{"compound": "wurtzite ZnSe", "space_group": "P63mc", "system": "+2% biaxial strain in the (11-20) plane", "method": "DFT (LDA)", "cell volume per atom [Å³ per atom]": 22.7, "expt.": "unstrained ZnSe (P63mc): volume = 22.39 Å³/atom (diffraction)"}